Simulation summary

| compound | space group | case | theory | remark | result | measured |
|---|---|---|---|---|---|---|
| ScCoGe | P-62m | - | r2SCAN | - | B_0 117 GPa | - |
| Li2TlBiMgSe4 | R3m | - | r2SCAN | - | volume 25.0 Å3/atom | - |
| Y3BiS6 | C2/m | - | r2SCAN+rVV10 | - | elastic shear modulus 17 GPa; E 44 GPa | - |
| CsMgHfF7 | Cmcm | - | r2SCAN+rVV10 | - | E_form -3.87 eV/atom | - |
| PdNb9S16(0001) surface | P-3m1 | - | r2SCAN | - | surface energy per unit area 0.39 J/m^2 | - |
| RuB2 | R-3m | - | r2SCAN | - | elastic shear modulus 191 GPa; E 475 GPa | RuB2 (Pmmn): Young's modulus 366 GPa (polycrystal, nanoindentation) |
| PtGeTe | Pca21 | - | the study of doping limits (r2SCAN+rVV10, against HSE06's band edges) | - | p-type Fermi-level pinning energy above the valence-band maximum -0.39 eV; n-type doping limit below the conduction band minimum -0.70 eV | - |
| Y2Mg3Ge3O12 | I41/acd | pair: Mg Y | a learned potential | - | energy cost of the most favorable two-atom site exchange from a machine learning interatomic potential, in cells relaxed by that potential and not by DFT -0.01 eV; energy above the parent crystal of the most favorable other chemical ordering, from a machine-learning interatomic potential in cells optimized by it and not by DFT (smallest cells, or any if clearly below the parent) -2 meV/atom | - |
| Na2PdPtIn | Cc | - | RPBE | relaxed again to a volume 11% larger than its try's | ΔE_ads(CO) at the RPBE level -1.40 eV | - |
| NaCu9 | P-3 | - | r2SCAN+rVV10 | - | elastic shear modulus 16 GPa; E 44 GPa | - |
| Sc2Zr5GeSe14 | P-1 | - | r2SCAN | - | magnetic moment per atom 0.00 μB/atom | - |
| Ag2Hg2TiF18(0001) surface | P-3 | - | r2SCAN+rVV10 | - | E_vac − E_VBM (semilocal DFT) 10.77 eV; semilocal electron affinity χ = E_vac − E_C 9.08 eV | - |
| Pd3In2P | Cmcm | - | r2SCAN | - | E_form -0.54 eV/atom | - |
| LiGe2 | P-3m1 | - | a learned potential, on a structure that the potential relaxed and DFT didn't | - | volume after relaxation with a machine-learning interatomic potential instead of DFT 19.37 Å3/atom; MLFF formation energy E_form of the MLFF-optimised structure without DFT re-optimisation -0.122 eV/atom; ML-potential decomposition energy (negative if stable, structure relaxed by the potential and not by DFT) 69 meV/atom | - |
| Sc5Zr11HgB30Bi | P3m1 | - | r2SCAN | - | E_form -0.96 eV/atom | - |
| NiSn | Cmcm | - | r2SCAN | - | E_form -0.10 eV/atom | NiSn (phase not stated): formation enthalpy -62.7 kJ/mol, or -0.325 eV/atom (298 K) |
| Mn4Se3Br2 | P-3m1 | - | r2SCAN+rVV10 | - | magnetic moment per atom 0.00 μB/atom | - |
| MgZnAs4 | P2221 | - | r2SCAN | - | calculated density 4.75 g/cm³; ΔE vs. competing phases 59 meV/atom; cohesive energy 2.73 eV/atom | - |
| Ba3Lu2WO9 | P-3m1 | - | r2SCAN | - | calculated VBM–CBM gap 2.64 eV | - |
| ZnInGa2As3Te(010) surface | Pmn21 | - | HSE06, as a correction to r2SCAN+rVV10 | - | HSE06-calculated ionization energy (IE) 5.19 eV; E_vac − E_C (HSE06) 4.21 eV | - |
| La11AgAl6B60 | P4/mmm | - | PBEsol | - | B_0 156 GPa | - |
| cobalt(II) aluminate spinel | - | neutral V_O, in the oxygen-rich limit | r2SCAN+U | - | formation energy E_f 6.69 eV | - |
| WPt2(101) surface | Immm | - | learned potential, on a structure that it relaxed and DFT didn't | - | machine-learning force field (MLFF) adsorption energy ΔE_ads of H at a geometry relaxed only with the MLFF -0.51 eV | - |
| Pd4Pb | R-3m | - | r2SCAN | - | B_0 152 GPa | - |
| HfZrTi6N8 | Fm-3m | - | r2SCAN | - | magnetic moment per atom 0.00 μB/atom | - |
| Mg2CuZn3 | R-3m | (21-31) surface | r2SCAN | - | surface energy per unit area 1.24 J/m^2 | - |
| Re3TcC2 | Pmc21 | - | r2SCAN | - | volume 11.4 Å3/atom | - |
| FeIrGaGe(221) surface | F-43m | - | r2SCAN | - | surface energy per unit area 0.99 J/m^2 | - |
| KZr2NiIr3PdAl2SbAs | P3m1 | - | r2SCAN | - | volume 18.8 Å3/atom | - |
| NaSr4SnSe4 | P-4 | - | r2SCAN | - | B_0 37 GPa | - |
| Na2Zn11S12 | P-3m1 | - | r2SCAN+rVV10 | - | volume 19.3 Å3/atom | - |
| KMo4C14S8 | P3 | - | r2SCAN+rVV10 | - | volume 15.7 Å3/atom | - |